## CdMgSTe [No. 160], point defect In_Cd, 1 in 7
r²SCAN results
remark: doubtful
computed largest eigenvalue gap in the neighborhood of the Fermi level: 0.818 eV

## CuAu-ordered CuInSe2
HSE06 results
computed largest eigenvalue gap in the neighborhood of the Fermi level: 0.694 eV
computed energy gap between occupied and unoccupied states: 0.694 eV
observed: CuInSe2 (I-42d): band gap 1.04 eV (298 K)

## MoSSe [No. 187], neutral point defect Vac_S, 24-atom cell
HSE06 results
computed largest eigenvalue gap in the neighborhood of the Fermi level: 0.499 eV
computed energy gap between occupied and unoccupied states: 0.499 eV
observed: MoSSe (P3m1): band gap 1.96 eV (film, 1 layer, 13 K, scanning tunnelling spectroscopy)

## rhombohedral NaNbO3 [No. 161], point defect N_O, 8.33% N
GGA-PBE results
computed largest eigenvalue gap in the neighborhood of the Fermi level: 1.328 eV
computed energy gap between occupied and unoccupied states: 0.000 eV
observed: undoped NaNbO3 (Pbcm): band gap 3.28 eV (approximate)